formula; symmetry; system; theory; remark; result; experiment
ordered Hg0.375Zn0.625S; Pm; under uniaxial strain of +2% in the [010] direction; DFT-PBE; -; hole mass (harmonic mean over directions) 0.346 m_e; -
HfPtS2Se2; Pm; under uniaxial strain of -3% in the [010] direction, other dimensions fixed; PBE+D3(BJ); -; "mean distance to the nearest neighbour 2.466 Å; shortest distance from Hf to its first shell of neighbours 2.472 Å; longest distance from Hf to its first shell of neighbours 2.697 Å"; -
K2La2SiC3O12; Pm; +2.25% biaxial (001) strain at constant perpendicular cell length; DFT-PBEsol; -; mean electron effective mass 0.93 m_e; -
rock-salt LaTe; Fm-3m; -; DFT (LDA); -; volume 32.3 Å³/atom; volume = 33.22 Å³/atom (diffraction)
anatase (titanium dioxide); -; under uniaxial strain of +1.2% in the [001] direction; rev-vdW-DF2; -; "energy relative to the unstrained cell 0.509 meV/atom; uniaxial stress, positive in tension 1.082 GPa"; -
cubic diamond (carbon); -; under biaxial strain of -2% in the (001) plane; PBE+D3(BJ); without LO-TO splitting; highest zone-center phonon frequency 1357 cm-1; unstrained C (diamond, Fd-3m): highest zone-centre phonon = 1331 cm⁻¹ (Raman)
CdO; P42/mnm; -; GLLB-SC; -; computed smallest direct gap 0.974 eV; CdO (rock salt, Fm-3m): smallest direct gap = 2.3 eV
InGaN2; Cm; -1.5% uniaxial strain along [100]; RPBE; -; mean electron effective mass 0.06 m_e; -
Pb2TiFeO6; P4/mmm; -; r2SCAN+rVV10; -; formation energy -1.99 eV/atom; -
Si3GeN4SeO; P1; -; DFT-PBEsol; -; mean electron effective mass 0.68 m_e; -
KMgSb; P4/nmm; -3% biaxial strain in the (110) plane; r2SCAN+D4; -; mean electron effective mass 0.29 m_e; -
Sr3Cr2O6; R-3c; -; PBE+U; -; "lattice constant a 9.738 Å; lattice constant c 10.89 Å"; -
ordered In0.25Sc0.75N; C2/m; -; DFT-PBEsol; -; computed band gap 0.91 eV; -
Ga4SnO8; C2/m; under biaxial strain of +4.5% in the (100) plane; DFT-PBE; -; "energy relative to the unstrained cell 38.63 meV/atom; mean in-plane stress, positive in tension 11.21 GPa"; -
SnSb2Te4; -; sheet; DFT (r2SCAN); -; ionization energy 5.00 eV; -
lanthanum tantalate; P2/c; under uniaxial strain of +1% in the [001] direction; PBE0; -; computed band gap 6.28 eV; -
CoNiAl2; P4/mmm; under an applied pressure of 6 GPa; EAM (force field); -; volume 12.6 Å³/atom; -
t-selenium; -; under biaxial strain of -1.6% in the (10-10) plane; PBE+D3(BJ); doubtful: the result may have an error that comes from the set-up or the analysis; mean distance to the nearest neighbour 2.437 Å; -
FeCo4Ni3; P3m1; +1.8% shear deformation between [11-20] and [1-100]; MEAM (force field); -; "energy relative to the unstrained cell 0.985 meV/atom; shear stress 1.577 GPa"; -
K2TaSbO6; P4/mmm; under uniaxial strain of +2% in the [110] direction; rSCAN; doubtful; hole mass (harmonic mean over directions) 1.227 m_e; -
YScGaN3; P3m1; -; PET-OMAD-S (machine-learned potential); -; volume 11.6 Å³/atom; -
Al3As2Sb; Cm; -; DFT-PBE; -; formation energy -0.35 eV/atom; -
TiTaSi4; P21/m; P21/m order with 33% unlike pairs; vdW-DF-C09; -; density of states within about 0.4 eV of the Fermi level 0.392 states/eV per atom; -
tantalum pentoxide; I4/mmm; -; revPBE; doubtful: it includes the strain energy of another functional's geometry; energy relative to the Pmm2 structure 29.16 meV/atom; -
La2GeI2; R-3m; -; rev-vdW-DF2; -; mean electron effective mass 0.36 m_e; -
KSr2AsI2; P-6m2; -; PBE+D3(BJ); -; formation energy -1.70 eV/atom; -
ZrPdS4; P2/m; -; r2SCAN+rVV10; without LO-TO splitting; highest zone-center phonon frequency 338 cm-1; -
MnOTe; Imm2; +2% biaxial (001) strain at constant perpendicular cell length; DFT-PBEsol; -; "mean distance to the nearest neighbour 2.171 Å; shortest distance from Te to its first shell of neighbours 2.696 Å; longest distance from Te to its first shell of neighbours 2.706 Å"; -
ordered CoGe0.25Si0.75; P2_1; -; DFT-PBEsol; -; formation energy -0.53 eV/atom; -
GeMoCSn; Pmm2; -; DFT-PBEsol; -; "lattice constant a 3.479 Å; lattice constant b 3.584 Å; lattice constant c 6.029 Å; density 6.612 g/cm³; mean distance to the nearest neighbour 2.160 Å"; -
TiTaRu2; Fm-3m; -; revPBE; -; volume 15.6 Å³/atom; -
Sr2Ca2Ni3F14; P-62m; -; DFT (r2SCAN); -; largest spin moment on one atom 1.760 μB; -